Calculated properties

Q: What does PBE give for WSeTe in P3m1 (pressure: 2 GPa)?
A: The total DOS at the Fermi energy is 0.310 states/eV per atom and the average Fermi velocity is 3.654 10⁵ m/s.

Q: What does PET-OMat-S (machine-learned potential) give for ordered Hf0.5Zr0.5O2 in Cmmm (biaxial ε_∥ = +3%, (001) plane)?
A: The E_strained − E_unstrained is 23.25 meV per atom and the mean biaxial stress (tension positive) is 9.232 GPa.

Q: What does PBEsol give for ordered In0.75Al0.25P in R3m (biaxial ε_∥ = +1%, (0001) plane)?
A: The ε_zz (z normal to the (0001) plane) is -0.580 %.

Task: estimate the MACE-MPA-0 (machine-learned potential) result for InGaO3 in R3c (+3% [0001] uniaxial strain) (remark: without LO-TO splitting).
Answer: highest phonon wavenumber at q = 0 (without LO–TO splitting) 594 cm^-1

Task: estimate the GFN1-xTB (tight binding) result for Ga4Al2P5Sb in Cm (+1.6% biaxial strain in the (010) plane).
Answer: E_strained − E_unstrained 4.814 meV per atom and mean biaxial stress (tension positive) 2.059 GPa

Q: What does SevenNet-l3i5 (machine-learned potential) give for InGa3N2As2 in Pm (pressure: 12 GPa)?
A: The V/N is 16.1 A^3/atom.

Q: What does PBEsol give for MoCrSi2 in P21 (-2.4% biaxial strain in the (001) plane)?
A: The V/N is 12.7 A^3/atom.

Task: estimate the GFN1-xTB (tight binding) result for a two-dimensional structure of WS2 (biaxial in-plane strain ε = +3%).
Answer: calculated band-gap energy 1.44 eV

Q: What does PET-OMat-S+D3(BJ) (machine-learned potential) give for InGaPAs in P3m1?
A: The lowest zone-center optical phonon frequency (negative if imaginary) is 46.90 cm^-1.

Q: What does SevenNet-l3i5 (machine-learned potential) give for orthorhombic perovskite BaTiO3 (biaxial ε_∥ = +1.2%, (100) plane) (remark: without LO-TO splitting)?
A: The highest phonon wavenumber at q = 0 (without LO–TO splitting) is 572 cm^-1.
As measured, unstrained BaTiO3 (Amm2) has a highest zone-centre phonon of 532 cm⁻¹ (Raman scattering).

Q: What does PET-MAD-S 1.6 (machine-learned potential) give for vacancy-ordered double perovskite Cs2TeCl6?
A: The V/N is 32.6 A^3/atom.
In experiments on Cs2TeCl6 (Fm-3m), the volume is 31.65 Å³/atom (diffraction).

Task: estimate the PBEsol result for Ag2LaPS4 in C2/m.
Answer: average La-site bond length (6 nearest neighbors) 2.832 Å

Q: What does HSE06 give for Pb2ZrTiO6 in Pmm2 (biaxial ε_∥ = +2.4%, (010) plane) (remark: doubtful: the step to a band edge, which was taken from another method's bands, may not hold here)?
A: The calculated band-gap energy is 3.71 eV.

Task: estimate the SevenNet-0 (machine-learned potential) result for Li2NbOsSe6 in R3 (remark: without LO-TO splitting).
Answer: highest phonon wavenumber at q = 0 (without LO–TO splitting) 295 cm^-1

Task: estimate the PBE result for TiTaRu2 in Fm-3m (pressure: 12 GPa) (remark: doubtful).
Answer: N(E) within ~0.2 eV of E_F 0.793 states/eV per atom

Task: estimate the PBE result for TaAl12 in Im-3.
Answer: N(E) within ~0.4 eV of E_F 0.464 states/eV per atom

Q: What does AM05 give for ZrCo6Ge4Si2 in P-6m2?
A: The enthalpy of formation is -0.54 eV atom⁻¹.

Q: What does PBE give for Pt2Ni2GeSi3 in P4mm?
A: The V/N is 13.8 A^3/atom.

Q: What does PW91 give for SrSnZr2O6 in Pmm2?
A: The calculated band-gap energy is 2.86 eV.

Task: estimate the GFN1-xTB (tight binding) result for wurtzite AlAs in P63mc (lattice parameters set to GaAs values).
Answer: elastic stiffness constant C44 20.78 GPa, ν_VRH 0.193, longitudinal wave velocity of the polycrystalline aggregate 4.366 km s⁻¹, speed of sound (shear waves, polycrystal) 2.694 km s⁻¹ and Debye temperature derived from elastic moduli 306.4 K
In experiments on unstrained AlAs (F-43m), the Poisson's ratio is 0.27, the longitudinal speed of sound is 5.7 km/s (approximate, derived from GaAs/AlAs superlattice line frequencies with elastic model, along growth axis, Raman folded acoustic phonons) and the Debye temperature is 416 K (single crystal).

Q: What does r²SCAN give for CuAl in Pm-3m?
A: The V/N is 12.9 A^3/atom.
Measurements on CuAl (C2/m) find a volume of 14.03 Å³/atom (diffraction).

Task: estimate the AM05 result for ZnTe in P63/mmc.
Answer: N(E) within ~0.2 eV of E_F 0.298 states/eV per atom and average Fermi velocity 5.130 10⁵ m/s

Task: estimate the PBE result for L10 CoPt.
Answer: net spin moment 1.12 μ_B/atom
In the lab, it shows a net moment of 1.2 μB/atom.

Q: What does PBEsol give for NaTlIn2C2 in P-6m2?
A: The lowest zone-center optical phonon frequency (negative if imaginary) is 30.02 cm^-1.